Task: estimate the PBEsol result for Cs3RbOCl2 in Immm.
Answer: computed smallest direct gap 0.577 eV

Q: What does LDA give for MgTe in F-43m (-1.5% uniaxial strain along [111])?
A: The computed smallest direct gap is 2.326 eV.
Measurements on unstrained MgTe (F-43m) find a band gap of 3.67 eV (2 K).